Calculated properties

Task: estimate the MACE-MPA-0 (machine-learned potential) result for AgNb5 (space group Cmmm, no. 65) (uniaxially strained by +1.5% along [100]).
Answer: volume 18.1 Å³/atom

Q: What does r2SCAN+rVV10+SOC give for ordered PbSe0.5Te0.5 (space group P-3m1, no. 164)?
A: The volume is 38.7 Å³/atom.

Task: estimate the PET-MAD-S 1.6 (machine-learned potential) result for ordered Si0.5Ge0.5 (space group P-6m2, no. 187).
Answer: volume 21.4 Å³/atom

Task: estimate the MS-PBEl result for Rh3Ti (space group R-3m, no. 166).
Answer: volume 14.0 Å³/atom
When Rh3Ti (Pm-3m) is measured, the volume is 13.96 Å³/atom (diffraction).